GaNaTe2 (No. 140) / DFT (PBEsol) / volumetric mass density 5.228 g cm⁻³ / mean NN distance 2.832 Å / cell parameter a 8.093 Å / c 6.749 Å / mean interatomic distance between sodium and its 10 nearest neighbouring atoms 3.411 Å [lab value: a = 8.22 Å]